DFT results

1. barium titanate (space group #38): PET-MAD-S 1.6 (machine-learned potential) relative energy E_rel (reference: P4mm structure) -3.00 meV/atom
2. Zr2SrBaO6 (space group #123): GGA-PBEsol E_form -3.38 eV atom⁻¹
3. InGa6N7 (space group #166), at 6 GPa: GGA-PBEsol average volume per atom 9.6 Å^3/atom
4. Fe3InO6 (space group #146), -2% biaxial strain in the (0001) plane: GGA-PBEsol (remark: doubtful) energy relative to the unstrained structure 9.444 meV/atom
5. SbVS4 (space group #187), spins alternating (10-10) planes: PBE+D3(BJ) average volume per atom 18.9 Å^3/atom
6. TiNb4CN4 (space group #160): optB86b-vdW calculated bandgap energy 0.00 eV
7. Fe6GaSn (space group P4/mmm), at 10 GPa: GGA-PBEsol total magnetic moment per atom 1.66 μB/atom
8. HfSi5Ge6 (space group #8): PBE0@PBE calculated lowest direct bandgap 1.604 eV
9. zinc sulfide (space group #194): PET-OMat-S (machine-learned potential) average volume per atom 16.9 Å^3/atom; vs measured: ZnS (P63mc): volume 19.81 Å³/atom (diffraction)
10. TiGeSi2O8 (space group #71), +1% biaxial strain in the (100) plane: rSCAN average volume per atom 8.9 Å^3/atom
11. Li3Zn (space group Fm-3m): DFT-LDA bulk modulus B0 31 GPa
12. B3AlP2Sb2 (space group #38): LAK density of states within about 0.2 eV of the Fermi energy 0.142 states/eV per atom